PET-OMat-S (machine-learned potential) run on ZrTiSi2O8 [P1] (remark: doubtful: the cell and its end members may not have kept one structure) finished: mixing energy relative to TiSiO₄ and ZrSiO₄ in the C2 structure = 7.756 meV/atom
DFT-PBE run on PdFe [R3̄m, No. 166] finished: magnetic moment = 1.6 Bohr magnetons per atom [experiment: Fe0.5Pd0.5 (alloy, Fm-3m): saturation moment per atom 1.604 μB]